We ran r²SCAN on SrSnS3 (C2/m) and found that its mean atomic volume is 25 Å^3/atom. We ran EV93 on Ca2O3Zn (#71) and found that its average electron effective mass is 0.40 m₀. When Au3MgMn2 (#123) is calculated with HSE06 (remark: not the ground state), the DOS within ~0.2 eV of E_F is 0.297 states/eV per atom, the spin polarization near the Fermi level is -21.66 % and the maximum site-projected spin moment is 4.514 Bohr magnetons. We ran HSE06 on AlLi2 (#63) (using the Li2Ga cell parameters) (remark: without LO-TO splitting) and found that its ω_max(Γ) is 443 cm-1. When Ti3W (#71) is calculated with SevenNet-0 (machine-learned potential), the mean atomic volume is 17 Å^3/atom. When Cu2LaNi3 (#191) is calculated with HSEsol, the mean atomic volume is 14 Å^3/atom. When InNSc2Y (#123) is calculated with PBEsol, the E_form is -1.2 eV atom⁻¹. We ran HISS on CsH2LiPd (#107) and found that its calculated minimum direct band gap is 1.292 eV. When Mg2S3Te3Zn4 (#156) is calculated with SG4, the hole eff. mass (directional harmonic avg.) is 0.342 m₀, the Voigt–Reuss–Hill shear modulus is 18.62 GPa, the Hill-averaged Young's modulus is 50.11 GPa, the single-crystal elastic constant C11 is 82.79 GPa and the single-crystal elastic constant C12 is 41.16 GPa. When BaS3 (#113) (biaxially strained by +0.5% in the (001) plane) is calculated with vdW-DF-C09, the mean atomic volume is 24 Å^3/atom. As measured, unstrained BaS3 (P21212) has a volume of 24.16 Å³/atom (diffraction). When B5N3PAs (Imm2) (+4.5% biaxial strain in the (100) plane, other dimensions held) is calculated with r²SCAN, the mean nearest-neighbor separation is 1.765 Å, the smallest first-neighbour distance of arsenic is 1.983 Å and the d_max from As to its first coordination shell is 2.030 Å. We ran PBEsol on Pd5Ru (#189) (under uniaxial strain of -1.5% in the [11-20] direction) and found that its softest optical mode frequency at q = 0 (negative if unstable) is 95.73 cm-1. When F2NbO8TaZr2 (#3) is calculated with HSE06, the calculated electronic band gap is 4.8 eV. We ran vdW-DF-cx on ZrSn2Se6 (R-3) (on the lattice of TiSn2Se6) and found that its calculated electronic band gap is 0.0 eV. We ran PBEsol on CNb3 (#63) and found that its calculated electronic band gap is 0.0 eV. When Ag6Ca3In2Sr (#160) is calculated with WC (remark: doubtful: it includes the strain energy of another functional's geometry), the E_form is -0.3 eV atom⁻¹. We ran HSE06 on Fe2ILiO6 (#146) and found that its calculated electronic band gap is 3.1 eV. When CMoW (#164) is calculated with HSE06, the DOS within ~0.2 eV of E_F is 0.339 states/eV per atom. We ran PBEsol on Cu2PbSeTe2 (#36) and found that its DOS within ~0.4 eV of E_F is 0.635 states/eV per atom, its Voigt–Reuss–Hill shear modulus is 8.82 GPa, its Hill-averaged Young's modulus is 25.04 GPa, its VRH Poisson's ratio is 0.420, its polycrystalline longitudinal sound velocity is 3.067 km s⁻¹ and its polycrystalline shear wave velocity is 1.140 km s⁻¹. We ran HSE06 on NbW2Mo9 (Immm) (+1.5% biaxial strain in the (010) plane) and found that its DOS within ~0.4 eV of E_F is 0.432 states/eV per atom and its mean in-plane stress σ_∥ (positive = tensile) is 6.660 GPa. We ran HSE06 on Al3Ga2In2Sb7 (#160) and found that its calculated electronic band gap is 0.6 eV. We ran MN12-SX on germanane (GeH) (#164) and found that its calculated minimum direct band gap is 0.640 eV. When Ga4SeTe5 (R-3m) is calculated with LDA, the mean atomic volume is 25 Å^3/atom. When SrPbZn2O2S2 (P3m1) is calculated with rVV10, the average electron effective mass is 0.27 m₀.